{"formula": "B7P2Bi3Sb2", "sg": "R3m, No. 160", "case": "7.5 GPa", "xc": "DFT (PBEsol)", "volume [Å^3/atom]": 15.9}
{"formula": "chalcopyrite ZnSiP2", "case": "+1.6% [100] uniaxial strain, lateral dimensions fixed", "xc": "DFT (PBEsol)", "energy relative to the unstrained structure [meV atom⁻¹]": 2.013, "longitudinal stress in uniaxial tension (+) or compression (−) [GPa]": 2.263}
{"formula": "Li2SnO3", "sg": "C2/c, No. 15", "xc": "DFT (PBEsol)", "low-frequency dielectric constant": 7.6}
{"formula": "half-Heusler TiFeTe", "xc": "r2SCAN meta-GGA", "lowest zone-center optical phonon frequency (negative if imaginary) [cm^-1]": 235.2, "average high-frequency dielectric constant": 19.22, "average κ_L at 300 K [W/(m K)]": 24.60, "lattice thermal conductivity (κ_xx + κ_yy + κ_zz)/3 at 300 K with one isotope per element [W/(m K)]": 26.20, "n_avg (long-wavelength limit, mean over directions)": 4.384, "birefringence (n_e − n_o)": 0.000}
{"formula": "In2Ga2As3Sb", "sg": "Amm2", "xc": "PBE0", "volume [Å^3/atom]": 27.0}
{"formula": "Rb4Sr4AsPBi2", "sg": "I4mm, No. 107", "xc": "HSEsol", "remark": "doubtful", "hole effective mass m_h* harmonically averaged over directions [m0]": 0.823}
{"formula": "Ta3MoV2C6", "sg": "P4mm, No. 99", "xc": "DFT (PBEsol)", "density of states N(E) averaged over approximately E_F ± 0.4 eV [states/eV per atom]": 0.479, "G_VRH [GPa]": 214.1, "Young's modulus E in the Hill approximation [GPa]": 529.0, "elastic stiffness constant C11 [GPa]": 611.2, "elastic stiffness constant C12 [GPa]": 253.1, "elastic stiffness constant C13 [GPa]": 135.2}
{"formula": "Mg2AgPd2Sn", "sg": "C2/m, No. 12", "xc": "DFT (PBEsol)", "average distance between Ag and its 8 nearest neighbours [Å]": 2.802}
{"formula": "InGaAl2Sb4", "sg": "I-4, No. 82", "xc": "DFT-LDA", "m_e* [m0]": 0.03}
{"formula": "YAgTe2", "sg": "P212121", "xc": "DFT (PBEsol)", "volume [Å^3/atom]": 28.3}
{"formula": "Ba2MgAl2O6", "sg": "R-3m, No. 166", "xc": "r2SCAN meta-GGA", "computed E_gap [eV]": 3.39}
{"formula": "LiScSe2", "sg": "P-3m1, No. 164", "xc": "HSE06 hybrid DFT", "m_e* [m0]": 0.60}
{"formula": "Zn2PbO4", "sg": "Fd-3m, No. 227", "xc": "PBEsol+U", "computed E_gap [eV]": 0.00}
{"formula": "Ba2FeWO6 double perovskite", "sg": "Fm-3m, No. 225", "xc": "AM05", "volume [Å^3/atom]": 13.1, "lab value": "volume 13.46 Å³/atom (diffraction)"}
{"formula": "CsK4H5", "sg": "C2/m, No. 12", "case": "-0.5% (001) biaxial strain", "xc": "sX-LDA", "computed direct band gap [eV]": 3.282}
{"formula": "SnSi5C6", "sg": "P-4m2, No. 115", "xc": "PET-OMat-S (machine-learned potential)", "remark": "without LO-TO splitting", "maximum zone-center phonon frequency (no LO-TO splitting) [cm^-1]": 877}
{"formula": "BaIr", "sg": "R-3m, No. 166", "case": "6 GPa", "xc": "r2SCAN+D3(BJ)", "volume [Å^3/atom]": 25.6}
{"formula": "alpha′-Ag3In", "sg": "Pm-3m", "case": "-0.5% uniaxial strain along [111]", "xc": "r2SCAN meta-GGA", "density of states N(E) averaged over approximately E_F ± 0.2 eV [states/eV per atom]": 0.290, "average electron speed at the Fermi level [10⁵ m/s]": 12.69}
{"formula": "Sr2SeTe", "sg": "P4/mmm, No. 123", "xc": "LAK", "volume [Å^3/atom]": 35.5}
{"formula": "Rb2Li2CaZnSe4", "sg": "C222, No. 21", "xc": "MACE-MPA-0+D3(BJ) (machine-learned potential)", "heat of formation [eV per atom]": -1.27}
{"formula": "Mg2ScZn", "sg": "P4mm, No. 99", "xc": "r2SCAN+SOC", "heat of formation [eV per atom]": -0.15}
{"formula": "Ba4N2HBr", "sg": "R-3m", "xc": "DFT-LDA", "m_e* [m0]": 0.75}
{"formula": "MnAl2", "sg": "P4/mmm, No. 123", "case": "in the unit cell of MnGa2", "xc": "r2SCAN meta-GGA", "mean nearest-neighbor separation [Å]": 2.525, "mean distance between the aluminum site and the 6 closest atoms [Å]": 2.557}
{"formula": "MgPbSn2Te4", "sg": "P2/m, No. 10", "xc": "r2SCAN meta-GGA", "remark": "without LO-TO splitting", "maximum zone-center phonon frequency (no LO-TO splitting) [cm^-1]": 162}